DFT results

Formula; Symmetry; Case; measured; Functional; Remark; Mean atomic volume [Å³/atom]
CoOF; #92; -; -; PET-OMat-S (machine-learned potential); not the ground state; 10.2
Ni5Al6; #71; (001)-plane biaxial strain: +1%; -; EAM (force field); -; 12.4
TiNBr; #166; -; TiNBr (Pmmn): volume = 18.26 Å³/atom (diffraction); r²SCAN+D3(BJ); -; 16.1
In3CdBi; #11; -; -; PBEsol; -; 26.0